{"compound": "TiAg2Al4", "space_group": "R-3m", "method": "TM", "DOS within ~0.2 eV of EF [states/eV per atom]": 0.395}
{"compound": "In₄NPBi₂", "space_group": "P3m1", "system": "4 GPa", "method": "DFT-PBEsol", "mean atomic volume [A^3/atom]": 23.5}
{"compound": "Y₃PtLi₂", "space_group": "P3̄m1", "system": "lattice parameters set to Y₃PtZn₂ values", "method": "LAK", "DOS within ~0.2 eV of EF [states/eV per atom]": 0.558}
{"compound": "CaAs₂O₄", "space_group": "I4/mmm", "method": "DSH", "calculated band gap [eV]": 2.45}
{"compound": "IrGe", "space_group": "Pnma", "method": "WC", "DOS within ~0.4 eV of EF [states/eV per atom]": 0.514}
{"compound": "In2Ga2BSb5", "space_group": "R3m", "method": "PET-OMAD-S (machine-learned potential)", "incompressibility [GPa]": 49}
{"compound": "half-Heusler ErNiSb", "system": "ε_biax = +2% in the (110) plane, all other strains zero", "method": "MACE-MPA-0 (machine-learned potential)", "energy relative to the unstrained structure [meV atom⁻¹]": 11.57, "average in-plane stress (tensile positive) [GPa]": 4.181}
{"compound": "MgTiPd₂", "space_group": "Cmmm", "method": "PET-MAD-S 1.6 (machine-learned potential)", "remark": "without LO-TO splitting", "ω_max(Γ) [cm-1]": 288}
{"compound": "Fe₃Al", "space_group": "Fm3̄m", "system": "-1% biaxial strain parallel to (111)", "method": "PET-OMat-S (machine-learned potential)", "energy relative to the unstrained structure [meV atom⁻¹]": 2.417, "average in-plane stress (tensile positive) [GPa]": -3.350}
{"compound": "UNiCu₄", "space_group": "F4̄3m", "method": "DFT-PBEsol", "lowest zone-centre optic mode frequency (negative when imaginary) [cm-1]": 96.01}
{"compound": "Sn4Pb2S3Te3", "space_group": "P3m1", "method": "DFT-r2SCAN", "mean atomic volume [A^3/atom]": 29.0}
{"compound": "B2Al3N3P2", "space_group": "R3m", "method": "DFT-PBEsol", "E_form [eV per atom]": -0.56}
{"compound": "Ba2YAgO4", "space_group": "P4/mmm", "system": "at 10 GPa", "method": "DFT-HSE06", "lattice parameter a [Å]": 4.175, "lattice constant c [Å]": 8.340, "ρ [g/cm^3]": 6.115, "⟨dNN⟩ [Å]": 2.212, "shortest bond length from O to its first coordination sphere [Å]": 1.947, "first-shell O bond distance (max.) [Å]": 2.088}
{"compound": "Ag₂Se", "space_group": "P3̄m1", "experimental value": "Ag2Se (P212121): band gap 0.08 eV (293 K)", "method": "optPBE-vdW", "calculated band gap [eV]": 0.00}
{"compound": "hexagonal WC", "system": "+1.5% biaxial strain parallel to (112̄0)", "experimental value": "unstrained WC (P-6m2): volume 10.38 Å³/atom (diffraction)", "method": "DFT (LDA)", "mean atomic volume [A^3/atom]": 10.3}
{"compound": "Ba₂SnTiO₆", "space_group": "Fm3̄m", "system": "lattice parameters set to Pb₂SnTiO₆ values", "method": "DFT-HSE06", "calculated Eg^dir [eV]": 4.908}
{"compound": "Al₃B₃N₄As₂", "space_group": "P3m1", "system": "-1% biaxial strain parallel to (0001)", "method": "r2SCAN+rVV10", "DOS within ~0.4 eV of EF [states/eV per atom]": 0.093, "energy relative to the unstrained structure [meV atom⁻¹]": 2.827, "average in-plane stress (tensile positive) [GPa]": -3.809}
{"compound": "Y4Hf3Si3O18", "space_group": "Cm", "system": "on the lattice of Y4Hf3Ti3O18", "method": "DFT-r2SCAN", "⟨dNN⟩ [Å]": 1.895, "average Si-site bond length (6 nearest neighbors) [Å]": 1.929}
{"compound": "NiAg₆", "space_group": "R3̄m", "method": "DFT-PBEsol", "mean atomic volume [A^3/atom]": 15.8}
{"compound": "SbPSe", "space_group": "P4/nmm", "method": "r2SCAN+D3(BJ)", "calculated band gap [eV]": 0.00}
{"compound": "Au2In4Pb", "space_group": "I4mm", "method": "PET-OMAD-S (machine-learned potential)", "remark": "without LO-TO splitting", "ω_max(Γ) [cm-1]": 112}
{"compound": "LiFeBr₂I₂", "space_group": "C2", "system": "-0.75% biaxial strain parallel to (001)", "method": "rSCAN", "magnetic moment per atom [μB per atom]": 0.00}
{"compound": "MgAl₂Nb₆C₃", "space_group": "Cm", "system": "Cm chemical order, 33% hetero-pairs", "method": "DFT-r2SCAN", "mean atomic volume [A^3/atom]": 15.0}
{"compound": "antiperovskite Sr₃GeO", "space_group": "Pnma", "system": "-0.75% biaxial strain parallel to (001)", "method": "DFT-HSE06", "calculated band gap [eV]": 0.84}
{"compound": "Mn₃Se₄", "space_group": "Fd3̄m", "method": "DFT-r2SCAN", "mean atomic volume [A^3/atom]": 22.1}
{"compound": "HgIn₂O₄", "space_group": "Fd3̄m", "method": "DFT-PBEsol", "G_Hill [GPa]": 38.74, "VRH Young's modulus [GPa]": 106.2, "C11 [GPa]": 168.9, "C12 [GPa]": 120.8, "C44 [GPa]": 53.37}
{"compound": "TlAgCdS₂", "space_group": "P2/c", "method": "PET-OMAD-S (machine-learned potential)", "remark": "without LO-TO splitting", "ω_max(Γ) [cm-1]": 334}
{"compound": "InMn₂Rh₃", "space_group": "P4/mmm", "system": "ε_[001] = +0.8%, uniaxial", "method": "BLYP", "magnetic moment per atom [μB per atom]": 1.38}
{"compound": "AuAg₄", "space_group": "Immm", "method": "DFT-PBEsol", "lowest zone-centre optic mode frequency (negative when imaginary) [cm-1]": 56.35}
{"compound": "ZrMoSn₂S₈", "space_group": "C2/m", "method": "DFT-r2SCAN", "lattice parameter a [Å]": 12.62, "lattice constant b [Å]": 7.411, "lattice constant c [Å]": 7.133, "ρ [g/cm^3]": 4.049, "⟨dNN⟩ [Å]": 2.491, "β angle of the conventional unit cell [°]": 123.1}
{"compound": "BaZnGa2Al", "space_group": "I-4m2", "method": "DFT-r2SCAN", "lattice parameter a [Å]": 4.452, "lattice constant c [Å]": 11.15, "ρ [g/cm^3]": 5.549, "⟨dNN⟩ [Å]": 2.809}
{"compound": "Sr₂CdBi₂", "space_group": "Cmc2₁", "system": "lattice parameters set to Sr₂MgBi₂ values", "method": "DFT-PBEsol", "remark": "doubtful: the gap is so narrow that the bands may be crossed or inverted", "calculated Eg^dir [eV]": 0.061}